DFT results

According to PBE, the (110) surface of B2 GaCo (space group Pm-3m) (16.3 Å film) has a mean distance to the nearest neighbour of 2.461 Å, a distance between the film's outermost nuclei of 14.68 Å and a shortest distance between two atoms of 2.404 Å. According to PBEsol, a neutral Mg vacancy (site 1 of 3) in MgZnO2 (space group P3m1) (36-atom cell) has a mean outward shift of the defect site's first shell of neighbours of 0.345 Å and a largest shift of a host atom of 0.570 Å. According to PBE, the TiSiC₂(101̄0) surface (space group P6₃mc, No. 186) (5.6 Å film) (remark: doubtful: it includes the strain energy of another functional's geometry) has a surface energy of 1.75 J/m2. According to SevenNet-0 (machine-learned potential), TiNbRh₅Cu₂Al₅ (space group P4mm, No. 99) has a volume of 14.0 Å³/atom. At the r²SCAN level, a neutral Al vacancy in Na2NiAlF7 (space group Imma) (44-atom cell, from the pure elements) (remark: doubtful: it includes the strain energy of another functional's geometry) shows a formation energy of 14.59 eV. According to HSE06@PBE, the α-PbO2-type germanium(IV) oxide(001) surface (space group Pbcn, No. 60) (7.2 Å film) has a calculated band gap of 3.82 eV. In experiments on bulk GeO2 (rutile, P42/mnm), the band gap is 4.68 eV (10 K, optical absorption). According to PBE, the MnFeGe₂(001) surface (space group P2₁, No. 4) (9.4 Å film) has a surface energy of 1.43 J/m2. At the PBE+D3(BJ) level, AgBiAsCl (space group R3m, No. 160) shows a lattice constant a of 4.004 Å, a lattice constant c of 21.06 Å, a density of 7.277 g/cm³, a mean distance to the nearest neighbour of 2.757 Å and a mean spacing of the layers of 7.021 Å. At the PBEsol+D3(BJ) level, the Sn₂Ge₂C(010) surface (space group Cm, No. 8) (7.9 Å film) shows an electron affinity of 4.16 eV. At the PBE level, D019 MoRh₃ (space group P6₃/mmc, No. 194) shows a density of states within about 0.4 eV of the Fermi level of 0.844 states/eV per atom. According to PBE, the (110) surface of B2 ScCu (space group Pm-3m) (4.6 Å film) has a work function of 3.47 eV. According to r²SCAN, CaAg3 (space group Pm-3m) has a bulk modulus of 61 GPa. At the r²SCAN level, the full-Heusler Co₂FeSi(110) surface (7.8 Å film) shows a work function of 4.87 eV. At the PBEsol level, the (11-20) surface of MnTe (space group P63/mmc) (6.2 Å film) (remark: not the ground state) shows a work function of 4.43 eV. As measured, MnTe (P63mc) has a work function of 4.2 eV (film, UPS). At the r²SCAN level, the La₃PTe₂(110) surface (space group I4/mmm, No. 139) (12.7 Å film) (remark: doubtful: it includes the strain energy of another functional's geometry) shows a surface energy of 0.45 J/m2. According to r²SCAN, O substituting for N in Zr3CN (space group R3c) (1 in 6) has a density of states within about 0.4 eV of the Fermi level of 0.566 states/eV per atom. At the r²SCAN level, Si_Ge (3-fold site) in Cr₃Ge₂ (space group P6̄m2, No. 187) (1 in 12) shows a lattice constant a of 4.038 Å, a lattice constant c of 4.819 Å, a mean distance from the doped site to its 3 nearest neighbours of 2.292 Å and a change in volume per atom of -0.494 %. According to r²SCAN, Mg₃CdO₄ (space group Pm3̄m, No. 221) (remark: doubtful) has an energy of mixing from MgO and CdO in the Fm-3m structure of 152.6 meV/atom. According to r²SCAN, In₃AlO₆ (space group Cm, No. 8) has a hole mass (harmonic mean over directions) of 1.488 m_e. According to r2SCAN+SOC, the (100) surface of WGeSi (space group I4mm) (8.1 Å film) has a density of states within about 0.2 eV of the Fermi level of 0.518 states/eV per atom. According to r2SCANh, the (010) surface of TlVO3 (space group Pbcm) (21.9 Å film) has a calculated smallest direct gap of 3.690 eV. At the PET-OMat-S (machine-learned potential) level, an isolated sheet of SnGeC₂ shows a mean in-plane Young's modulus of the sheet of 114.7 N/m. According to PBE, the (11-20) surface of InGaAlP3 (space group P3m1) (4.0 Å film) has an electron affinity of 3.70 eV. At the PBEsol+D3(BJ) level, the (111) surface of antifluorite Li2Se (space group Fm-3m) (3.4 Å film) shows a calculated band gap of 3.37 eV.